Simulation summary

hexagonal zinc sulphide (initial structure: wurtzite) was studied in PBEsol, where its direction-averaged optical dielectric constant equals 6.013, its static refractive index n(0) averaged over directions equals 2.452 and its n_e − n_o equals 0.024. Experimentally, ZnS (phase not stated) has an electronic permittivity of 5.13 (single crystal, square of refractive index extrapolated to long wavelength, prism refraction). Experimentally, ZnS (wurtzite, P63mc) has a size of the birefringence of 0.004 (single crystal, at 1400 nm). Experimentally, ZnS (zincblende, F-43m) has a refractive index of 2.3. Within PBE+D3(BJ), orthorhombic SrPbSbI (Pmm2) (in the unit cell of SrPbAsI) (remark: doubtful) is found to have a direction-averaged optical dielectric constant of 7.304 and a static refractive index n(0) averaged over directions of 2.703. Within PBE, wurtzite CdTe (P63mc) (remark: doubtful) is found to have a direction-averaged optical dielectric constant of 8.966 and a static refractive index n(0) averaged over directions of 2.994. Experiment gives CdTe (F-43m) an electronic permittivity of 7.21 and a refractive index of 2.8 (at 1060 nm, 298 K). Within PBEsol, orthorhombic Ga2PAs (Pmn21) ((001) in-plane biaxial strain of +2%) (remark: doubtful) is found to have a direction-averaged optical dielectric constant of 12.49 and a static refractive index n(0) averaged over directions of 3.535. Within PBE, trigonal InAlN2 (P3m1) (remark: doubtful) is found to have a direction-averaged optical dielectric constant of 6.505 and a static refractive index n(0) averaged over directions of 2.550. trigonal Mo2Se3Te (P3m1) ((0001) in-plane biaxial strain of +0.75%) was studied in PBE+D3(BJ) (remark: doubtful), where its direction-averaged optical dielectric constant equals 15.63 and its static refractive index n(0) averaged over directions equals 3.954. Within PBEsol, trigonal CaZn2P2 (P-3m1) ((0001) in-plane biaxial strain of +1%) (remark: doubtful) is found to have a direction-averaged optical dielectric constant of 11.42 and a static refractive index n(0) averaged over directions of 3.379. Within r2SCAN, rhombohedral calcium nitride chloride (Ca2NCl) (R-3m) (uniaxial strain ∥ [0001]: -3%, transverse dimensions constant) is found to have a direction-averaged optical dielectric constant of 4.385. cubic rubidium fluoride (RbF) (Fm-3m) (in the unit cell of CsF) was studied in PBE, where its direction-averaged optical dielectric constant equals 1.919, its static refractive index n(0) averaged over directions equals 1.385 and its n_e − n_o equals 0.000. Experimentally, unstrained RbF (phase not stated) has an electronic permittivity of 1.93 (squared refractive index extrapolated from visible to infinite wavelength). Experimentally, unstrained RbF (rocksalt, Fm-3m) has a refractive index of 1.39 (single crystal). Within PBEsol+D3(BJ), trigonal MgCdTe2 (P3m1) (remark: doubtful) is found to have a direction-averaged optical dielectric constant of 6.978 and a static refractive index n(0) averaged over directions of 2.642. Within PBEsol, alpha-lithium nitride ((0001) in-plane biaxial strain of -0.5%) (remark: doubtful) is found to have a direction-averaged optical dielectric constant of 5.981 and a static refractive index n(0) averaged over directions of 2.446. Experiment gives unstrained Li3N (P6/mmm) a refractive index of 2.12 (at 589 nm). tetragonal InGa3Al2N6 (P-4m2) ((001) in-plane biaxial strain of -1.5%) was studied in r2SCAN, where its direction-averaged optical dielectric constant equals 5.478. InTeCl (P63mc) was studied in PBE+D3(BJ) (remark: doubtful), where its direction-averaged optical dielectric constant equals 7.897 and its static refractive index n(0) averaged over directions equals 2.810. Within PBE, cubic InAl3As4 (P-43m) (ε_[001] = +1.5%, uniaxial) (remark: doubtful) is found to have a direction-averaged optical dielectric constant of 10.92 and a static refractive index n(0) averaged over directions of 3.304. rutile stannic oxide (P42/mnm) was studied in PBEsol (remark: doubtful), where its direction-averaged optical dielectric constant equals 4.655 and its static refractive index n(0) averaged over directions equals 2.158. As measured, it has an electronic permittivity of 4.1 (approximate value) and a refractive index of 2.1. hexagonal Ca2H3NO6 (P-62m) was studied in r2SCAN, where its direction-averaged optical dielectric constant equals 2.832, its static refractive index n(0) averaged over directions equals 1.683 and its n_e − n_o equals -0.104. Within LDA, tetragonal zirconium titanate (ZrTiO4) (I-4m2) is found to have a direction-averaged optical dielectric constant of 5.615, a static refractive index n(0) averaged over directions of 2.369 and a n_e − n_o of -0.156. Experiment gives ZrTiO4 (Pbcn) a refractive index of 2.2 (film, at 500 nm). trigonal CdZnS2 (P3m1) ((0001) in-plane biaxial strain of +1%) was studied in PBEsol (remark: doubtful), where its direction-averaged optical dielectric constant equals 6.242 and its static refractive index n(0) averaged over directions equals 2.498. rhombohedral gallium(III) phosphide (GaP) (R-3m) ((10-10) in-plane biaxial strain of -1.6%) was studied in PBE (remark: doubtful), where its direction-averaged optical dielectric constant equals 12.36 and its static refractive index n(0) averaged over directions equals 3.516. In experiments on unstrained GaP (F-43m), the electronic permittivity is 9.11 and the refractive index is 3.2 (optical region). Within PBEsol, NaMgAs (P4/nmm) (-2.25% biaxial strain in the (001) plane) (remark: doubtful) is found to have a direction-averaged optical dielectric constant of 8.210. YGaN2 (P3m1) (-1.2% biaxial strain in the (0001) plane) was studied in PBE, where its direction-averaged optical dielectric constant equals 7.145. Within PBEsol, orthorhombic Mg2Cd2SeTe3 (Fmm2) (biaxially strained by +2.4% in the (001) plane, cell otherwise fixed) (remark: doubtful) is found to have a direction-averaged optical dielectric constant of 6.881 and a static refractive index n(0) averaged over directions of 2.623. Within LDA, cubic AlIn3N4 (P-43m) (remark: doubtful) is found to have a direction-averaged optical dielectric constant of 9.921 and a static refractive index n(0) averaged over directions of 3.150. orthorhombic B3Sb2As (Imm2) ((001) in-plane biaxial strain of +0.75%) was studied in PBEsol (remark: doubtful), where its direction-averaged optical dielectric constant equals 11.16 and its static refractive index n(0) averaged over directions equals 3.340. Within PBEsol, tetragonal Al4AsSb3 (I-42m) (biaxially strained by +2.4% in the (001) plane, cell otherwise fixed) (remark: doubtful) is found to have a direction-averaged optical dielectric constant of 12.13 and a static refractive index n(0) averaged over directions of 3.483. SrTiO3 (P4mm) (at 1.5 GPa) was studied in PBEsol, where its direction-averaged optical dielectric constant equals 6.317, its static refractive index n(0) averaged over directions equals 2.513 and its n_e − n_o equals -0.008. Experiment gives SrTiO3 (Pm-3m) at ambient pressure a refractive index of 2.409 (single crystal, at 589 nm, Verneuil boule). Experiment gives SrTiO3 (cubic perovskite, Pm-3m) at ambient pressure an electronic permittivity of 5.1 (single crystal, ellipsometry). Experiment gives SrTiO3 (phase not stated) at ambient pressure a size of the birefringence of 0.0024 (single crystal, fully 18O-substituted, approximate low-temperature maximum, under 1.40 kV/cm along [110], rotating analyzer). rhombohedral BTO (R3m) was studied in LDA, where its direction-averaged optical dielectric constant equals 5.579, its static refractive index n(0) averaged over directions equals 2.362 and its n_e − n_o equals -0.143. In the lab, BaTiO3 (P4mm) shows an electronic permittivity of 5.4, a refractive index of 2.4 (average) and a size of the birefringence of 0.07 (single crystal). cubic LiTl2InF6 (Fm-3m) (ε_[001] = +1%, uniaxial) was studied in r2SCAN, where its direction-averaged optical dielectric constant equals 2.939, its static refractive index n(0) averaged over directions equals 1.714 and its n_e − n_o equals 0.000. Within r2SCAN, AgCl (P63/mmc) is found to have a direction-averaged optical dielectric constant of 3.726 and a static refractive index n(0) averaged over directions of 1.930. Experimentally, AgCl (Fm-3m) has a refractive index of 2.002 (high-frequency electronic limit, n infinity). Experimentally, AgCl (NaCl type, Fm-3m) has an electronic permittivity of 4 (infrared reflectivity oscillator fit). tetragonal CsRbFCl (P4mm) was studied in PBE+D3(BJ), where its direction-averaged optical dielectric constant equals 2.178, its static refractive index n(0) averaged over directions equals 1.476 and its n_e − n_o equals -0.005. Within PBE, 2H-cuprous aluminate (P63/mmc) (at a pressure of 8 GPa) is found to have a direction-averaged optical dielectric constant of 5.792. In the lab, CuAlO2 (R-3m) at ambient pressure shows an electronic permittivity of 3.6 (single crystal, along c, refractive index from interference fringes). trigonal InSc2BN4 (P3m1) was studied in PBE (remark: doubtful), where its direction-averaged optical dielectric constant equals 7.232 and its static refractive index n(0) averaged over directions equals 2.689.